Simulation summary

MgScAlO4 (space group R3m), at 2 gigapascals; rigid-ion Morse (force field); atomic volume: 10.6 Å³ per atom
InBi (indium bismuthide) (space group Fm-3m); PBE; density of states within about 0.2 eV of the Fermi energy: 0.632 states/eV per atom; ⟨v_F⟩: 11.18 10⁵ m/s
wurtzite GaN (space group P63mc), -1.5% biaxial strain in the (11-20) plane; PBE; perpendicular strain ε_⊥ along the (11-20) normal: 0.979 %
InGaAlSb3 (space group P3m1), +3.6% axial strain in the [11-20] direction; PBEsol; atomic volume: 31.3 Å³ per atom
CdNi3O4 (space group C2/m), applied [100]–[001] shear of +1.5%; PBEsol; density of states within about 0.4 eV of the Fermi energy: 0.353 states/eV per atom; maximum site-projected spin moment: 1.440 μ_B; E(ε) − E(0): 0.124 meV atom⁻¹; shear stress component: 0.246 GPa
SiCN2H5BrCl2 (space group Pmm2), at 2 gigapascals; rev-vdW-DF2; orientationally averaged effective hole mass (harmonic average): 0.178 m_e
ThTi2O6 (thorium titanate) (space group C2/m), ε = +3% along [001], all other strain components zero; SevenNet-l3i5 (machine-learned potential); E(ε) − E(0): 8.728 meV atom⁻¹; σ_uniaxial (tensile > 0): 6.759 GPa
ordered W0.6Mo0.4C (space group Cm); SevenNet-0 (machine-learned potential) (remark: without LO-TO splitting); highest-frequency Γ mode without LO–TO splitting: 622 cm-1
antiperovskite Mn3PdN (space group Pm-3m); SevenNet-0 (machine-learned potential) (remark: not the ground state); shear modulus (VRH average): 35.82 GPa; Young's modulus E in the Hill approximation: 94.46 GPa; c11: 154.1 GPa; c12: 52.97 GPa; c44: 28.37 GPa
NaYCr2O6 (space group Pmn21); r2SCAN; maximum site-projected spin moment: 2.110 μ_B
K3TaO8 (space group I-42m), +1.5% biaxial strain in the (001) plane; PBEsol; conduction-band effective mass: 1.43 m_e
Ca2CrSbO6 (space group P21/m); r2SCAN; maximum site-projected spin moment: 2.830 μ_B [experiment: Ca2CrSbO6 (P21/c): ordered moment = 2.6 μB (for Cr, low-temperature neutron powder diffraction)]
CdIn2GeO6 (space group P-6m2); r²SCAN+rVV10; ΔE_f: -1.54 eV/atom
Fe4N (space group P-43m); PBEsol; atomic volume: 10.5 Å³ per atom [experiment: volume = 10.89 Å³/atom (diffraction)]
ordered In0.25Al0.75P0.25As0.75 (space group Pm), ε = -2.4% along [001], all other strain components zero; PBE+D4; orientationally averaged effective hole mass (harmonic average): 0.255 m_e
BaSrZrTiO6 (space group P42/m); PBE (remark: doubtful); orientationally averaged effective hole mass (harmonic average): 1.257 m_e
ordered PbHf0.5Ti0.5O3 (space group I4mm), biaxially strained by +2% in the (100) plane, cell otherwise fixed; PBEsol; orientationally averaged effective hole mass (harmonic average): 0.533 m_e; E(ε) − E(0): 8.670 meV atom⁻¹; mean in-plane stress (negative in compression): 5.366 GPa
ordered InTe0.5Se0.25S0.25 (space group I-4m2), (001)-plane biaxial strain: +3%; PBEsol; perpendicular strain ε_⊥ along the (001) normal: -1.877 %
kesterite-type copper zinc germanium selenide, -2% axial strain in the [110] direction; PET-MAD-S 1.6 (machine-learned potential); atomic volume: 21.7 Å³ per atom [experiment: unstrained Cu2ZnGeSe4 (I-42m): volume = 21.73 Å³/atom (diffraction)]
ordered Sn0.5Ge0.5 (space group Imm2), +1.2% axial strain in the [010] direction; GFN1-xTB (tight binding); E(ε) − E(0): 0.659 meV atom⁻¹; σ_uniaxial (tensile > 0): 0.683 GPa
NiS (nickel(II) sulfide) (space group Fm-3m), (001)-plane biaxial strain: +0.5%; revPBE; atomic volume: 13.5 Å³ per atom [experiment: unstrained NiS (R3m): volume = 14.02 Å³/atom (diffraction)]
CdZnGeO4 (space group Imma), (010)-plane biaxial strain: +0.5%; PBE; theoretical smallest direct gap: 0.998 eV
zinc-blende indium antimonide (space group F-43m), (111)-plane biaxial strain: -1%; HSE06; theoretical band gap E_g: 0.00 eV [experiment: unstrained InSb (sphalerite, F-43m): band gap = 0.18 eV (at Γ)]
Sn5GeSi4 (space group Imm2); PET-OMat-S (machine-learned potential); Debye temperature (elastic): 293.4 K
ordered Mg0.5Zn0.5O (space group Pmc21); GW (G0W0@PBEsol); theoretical band gap E_g: 3.83 eV [experiment: Mg0.5Zn0.5O (alloy): band gap = 4.5 eV (film)]
ordered PtGe0.25Si0.75 (space group Pm), biaxially strained by +1% in the (010) plane, cell otherwise fixed; PBE+rVV10L; density of states within about 0.2 eV of the Fermi energy: 0.240 states/eV per atom
TiNbN2 (space group P-6m2), +2% axial strain in the [0001] direction; PET-OMAD-S (machine-learned potential); E(ε) − E(0): 5.524 meV atom⁻¹; σ_uniaxial (tensile > 0): 9.088 GPa
ordered Ba0.25Sr0.75F2 (space group Pm-3m); PBEsol; orientationally averaged effective hole mass (harmonic average): 2.941 m_e
cubic diamond (carbon), biaxially strained by +3% in the (110) plane, cell otherwise fixed; PBE; nearest-neighbor distance averaged over all atoms: 1.562 Å; shortest C–neighbor distance in the first coordination shell: 1.562 Å; longest C–X distance (X = first-shell neighbor): 1.593 Å
HgBr2 (mercuric bromide) (space group P42/nmc), biaxially strained by -3% in the (001) plane, cell otherwise fixed; r²SCAN+D3(BJ); E(ε) − E(0): 8.309 meV atom⁻¹; mean in-plane stress (negative in compression): -1.386 GPa
AsSbSeTe2 (space group R3m); PBE+D2 (remark: doubtful: it includes the strain energy of another functional's geometry); ΔE_f: -0.13 eV/atom
MgSn2O5 (space group Cmcm); SevenNet-0 (machine-learned potential); ΔE_f: -1.93 eV/atom